## tetragonal PtTl2Cl5Br in I4mm, #107, neutral V_Br, 36-atom supercell
PBEsol results
total magnetization of the cell: 1 μB
maximum spin magnetic moment on a single atom: 0.423 μB

## monoclinic AlSc3N4 in P2/m, #10, neutral V_N (site 5 of 6), 32-atom host supercell, chemical potentials taken from the elemental phases
LDA results
remark: doubtful: it includes the strain energy of another functional's geometry
energy of formation: 4.59 eV

## rhombohedral Al5Mo in R-3c, #167, Bi_Mo, site fraction 1/8
OFR2 results
remark: doubtful: it includes the strain energy of another functional's geometry
energy of substitution: 5.08 eV

## orthorhombic SiSe2 in Ibam
LDA results
remark: doubtful: it includes the strain energy of another functional's geometry
E_f: -0.36 eV atom⁻¹
measured: formation enthalpy -180 kJ/mol (298 K, thermochemical tables)

## SrW4O12 in Im-3m, neutral C interstitial, 34-atom cell, from the pure elements
HSE06 results
remark: doubtful: it includes the strain energy of another functional's geometry
energy of formation: 10.01 eV

## tetragonal AlAgCoTi in P4mm, #99
PBEsol results
average DOS within approximately ±0.2 eV of the Fermi level: 0.889 states/eV per atom
average vF: 2.481 10⁵ m/s
G_Hill: 55.46 GPa
Young's modulus E in the Hill approximation: 147.6 GPa
C11: 195.5 GPa
C12: 118.3 GPa

## CdSbO3 in R3, neutral Cd vacancy (site 2 of 2), 30-atom cell, from the pure elements
r2SCAN results
energy of formation: 1.51 eV

## hexagonal NaIBr2 in P63/mmc, #194
r2SCAN results
electron band mass: 0.44 m₀